{"compound": "trigonal ordered In₀.₅Al₀.₅P₀.₇₅As₀.₂₅", "space_group": "P3m1, no. 156", "system": "(112̄0) facet, film thickness 4.0 Å", "method": "GGA-PBEsol", "electron affinity χ [eV]": 3.74}
{"compound": "tetragonal Zn₅Ni₃La₂", "space_group": "P4̄m2, no. 115", "system": "neutral Ni vacancy (V_Ni) (4-fold site), supercell size: 30 atoms", "method": "LDA", "DOS near E_F (about ±0.4 eV) [states/eV per atom]": 0.612}
{"compound": "A-type lutetium(III) oxide", "method": "r2SCAN+D4", "volume [A^3/atom]": 12.6, "measured": "Lu2O3 (I213): volume = 13.94 Å³/atom (diffraction)"}
{"compound": "monoclinic RuSbAs", "space_group": "P2₁/c, no. 14", "system": "(100) facet, film thickness 10.8 Å", "method": "GGA-PBEsol", "WF [eV]": 4.50}
{"compound": "Cs3NaTe4", "space_group": "Immm", "method": "r²SCAN", "volume [A^3/atom]": 49.9}
{"compound": "EuBi2O4Cl", "space_group": "P4/mmm", "system": "Br substituting for Cl, 1 in 4", "method": "GGA-PBEsol", "substitution energy [eV]": 0.23}
{"compound": "1T-VSe2", "space_group": "P-3m1", "system": "Te substituting for Se, 1 in 18", "method": "r2SCAN+D3(BJ)", "DOS near E_F (about ±0.4 eV) [states/eV per atom]": 0.527, "near-E_F spin polarization [%]": 64.35, "total spin magnetic moment of the cell [μB]": 10.13, "largest on-site spin moment [μB]": 1.507}
{"compound": "CsKSb3", "space_group": "Fmmm", "method": "r²SCAN", "unit cell dimension a [Å]": 9.234, "b [Å]": 10.94, "lattice parameter c [Å]": 17.72}
{"compound": "rhombohedral SnSc₂MgO₆", "space_group": "R3, no. 146", "system": "Zn at the Mg position (Zn_Mg), site fraction 1/4", "method": "HSE", "computed widest gap in the density of states around E_F [eV]": 5.385, "computed occupied-unoccupied gap [eV]": 5.385}
{"compound": "orthorhombic AgC₄N₃ (silver tricyanomethanide)", "space_group": "Ima2, no. 46", "system": "Pd at the Ag position (Pd_Ag), site fraction 1/4", "method": "PBEsol+SOC", "total spin magnetic moment of the cell [μB]": 0.991, "largest on-site spin moment [μB]": 0.603, "magnitude of the largest atomic orbital magnetic moment [μB]": 0.052}
{"compound": "orthorhombic Ag₂CoNb₄", "space_group": "Cmmm, no. 65", "method": "GGA-PBEsol", "DOS near E_F (about ±0.4 eV) [states/eV per atom]": 1.029, "shear modulus (VRH average) [GPa]": 85.55, "Hill Young's modulus E_H [GPa]": 223.3, "ω_max(Γ) of the simulation cell [cm^-1]": 322.8, "mixing enthalpy with respect to P6/mmm Nb₄Co₃ and P6/mmm Nb₄Ag₃ [meV atom⁻¹]": 67.35, "isotropic Poisson ratio (VRH)": 0.305}
{"compound": "tetragonal LaTeSe₂O", "space_group": "P4/nmm, no. 129", "method": "GGA-PBEsol", "DOS near E_F (about ±0.2 eV) [states/eV per atom]": 0.153}
{"compound": "CsLuTe2", "space_group": "P63/mmc", "method": "r²SCAN", "formation enthalpy [eV/atom]": -1.58}
{"compound": "cubic GaNiRuMn", "space_group": "F4̄3m, no. 216", "system": "neutral Mn-on-Ga antisite (Mn_Ga), pure-element reservoirs, 32-atom supercell", "method": "r²SCAN", "formation enthalpy [eV]": 0.74}
{"compound": "SiC2N4", "space_group": "Pn-3m", "method": "HSE", "median optical transition energy [eV]": 7.928}
{"compound": "monoclinic Sn₂Ge₇C₃", "space_group": "Cm, no. 8", "method": "r2SCAN+SOC", "DOS near E_F (about ±0.4 eV) [states/eV per atom]": 0.055}
{"compound": "trigonal Co₅Fe₃", "space_group": "P3m1, no. 156", "system": "(112̄0) facet, film thickness 4.9 Å", "method": "r²SCAN", "remark": "doubtful: the cells may differ in a second way, such as a distortion that only some of them made, so their differences needn't come from the stated change", "DOS near E_F (about ±0.2 eV) [states/eV per atom]": 0.813, "near-E_F spin polarization [%]": -58.97, "largest on-site spin moment [μB]": 3.211}
{"compound": "monoclinic Sn₅SrTe₆", "space_group": "C2/m, no. 12", "method": "HSE", "average electron effective mass [m_e]": 0.14}
{"compound": "tetragonal CdCs₃H₅", "space_group": "I4/mcm, no. 140", "system": "Cu at the Cd position (Cu_Cd), site fraction 1/4", "method": "r²SCAN", "remark": "doubtful: the run may have ended in a false, metastable or unconverged electronic or spin state", "computed widest gap in the density of states around E_F [eV]": 2.926, "computed occupied-unoccupied gap [eV]": 0.000}
{"compound": "tetradymite Bi₂Te₂S", "system": "Er at the Bi position (Er_Bi), site fraction 1/14", "method": "r2SCAN+D3(BJ)", "remark": "doubtful", "computed widest gap in the density of states around E_F [eV]": 0.579, "measured": "undoped Bi2Te2S (R-3m): band gap = 0.22 eV (polycrystal, from the Seebeck coefficient against temperature)"}
{"compound": "tetragonal Zr₄HfC₄", "space_group": "I4/m, no. 87", "system": "neutral C vacancy (V_C), supercell size: 36 atoms", "method": "HSE", "DOS near E_F (about ±0.4 eV) [states/eV per atom]": 0.262}
{"compound": "rhombohedral Al₅GaPAs₅", "space_group": "R3, no. 146", "system": "neutral As vacancy (V_As) (site 1 of 3), supercell size: 24 atoms", "method": "r²SCAN", "largest on-site spin moment [μB]": 0.079}
{"compound": "hexagonal Bi₃Ga₃Y₁₀", "space_group": "P6̄2m, no. 189", "system": "Zr at the Y position (Zr_Y) (next to 3 Bi, 2 Ga and 10 Y), site fraction 1/20", "method": "r²SCAN", "substitution energy [eV]": 0.92}
{"compound": "monoclinic Eu₂CN₂Cl₂", "space_group": "C2/m, no. 12", "system": "(100) facet, film thickness 9.4 Å", "method": "HSE", "ionization energy [eV]": 2.97}